Rb8Ga5H15 (Fd-3): theory against experiment

Volume: lab: 21.03 Å³/atom (298 K, diffraction) | calculated: DFT-r2SCAN 20.64 Å³/atom